DFT results

[DFT-r2SCAN] RuAuZnSn (F-43m): formation energy from the elements = 0.12 eV atom⁻¹
[MN15-L] trigonal Ga2InN3 (#156), keeping the InAl2N3 lattice: theoretical band-gap energy = 0.87 eV
[DFT-PBEsol] tetragonal SnGa2MgN4 (#121) (remark: doubtful): direction-averaged optical dielectric constant = 6.400, orientation-averaged phonon thermal conductivity at 300 K = 60.96 W/(m K), lattice thermal conductivity κ_⊥ (normal to c) at 300 K = 59.91 W/(m K), phonon thermal conductivity along the c-axis at 300 K = 63.06 W/(m K), mean κ_lat of the monoisotopic crystal at T = 300 K = 67.69 W/(m K), n_avg (long-wavelength limit, mean over directions) = 2.530
[r²SCAN+rVV10] trigonal Sn2Cu2Co (#156), 16 GPa: N(E) within ~0.2 eV of E_F = 0.352 states/eV per atom
[MACE-MPA-0 (machine-learned potential)] orthorhombic Cu2V (#71): softest optical mode frequency at q = 0 (negative if unstable) = 135.0 cm^-1
[PET-MAD-S 1.6 (machine-learned potential)] SrHfIr2Al (I-4m2): formation energy from the elements = -0.78 eV atom⁻¹
[r²SCAN+D3(BJ)] trigonal Zn2OSe (#156), 1 GPa: atomic volume = 16.5 Å^3/atom
[DFT-PBEsol] Y3Fe2Cd (P4/mmm): atomic volume = 20.7 Å^3/atom
[DFT-PBEsol] rhombohedral ZnMgCsBO3Br2 (#146): softest optical mode frequency at q = 0 (negative if unstable) = 31.27 cm^-1, direction-averaged optical dielectric constant = 2.599, n_avg (long-wavelength limit, mean over directions) = 1.612, birefringence (n_e − n_o) = 0.023
[DFT-HSE06] rhombohedral Zn4Cd3Se7 (#160), (0001) plane strained biaxially by -1%: theoretical minimum direct energy gap = 1.698 eV, energy difference ΔE with respect to the unstrained lattice = 1.661 meV atom⁻¹, average in-plane stress (tensile positive) = -1.053 GPa
[DFT-r2SCAN] Sr2Au (Cmce), on the lattice of Ba2Au: average nearest-neighbor distance = 3.173 Å, avg. NN distance at the Sr site (3 neighbors) = 3.193 Å
[DFT-PBEsol] alpha-NaS (P-62m): atomic volume = 21.9 Å^3/atom; vs measured: NaS (R-3m): volume 26.23 Å³/atom (diffraction)
[DFT-PBEsol] rhombohedral Sr4TeSe3 (#166): reciprocal of the direction-averaged inverse hole effective mass = 0.475 m₀, Voigt–Reuss–Hill shear modulus = 27.12 GPa, Young's modulus (Voigt–Reuss–Hill average) = 67.14 GPa, C11 = 76.48 GPa, C12 = 21.73 GPa
[SevenNet-l3i5 (machine-learned potential)] monoclinic Si4GeSn3 (#8), ε_[100] = -3%, uniaxial (remark: without LO-TO splitting): top zone-centre optical mode = 424 cm^-1
[DFT-PBEsol] tetragonal InTa3 (#123): N(E) within ~0.2 eV of E_F = 0.555 states/eV per atom, average Fermi velocity = 3.610 10⁵ m/s
[DFT-r2SCAN] SrY2Ag2Au (I4mm): formation energy from the elements = -0.50 eV atom⁻¹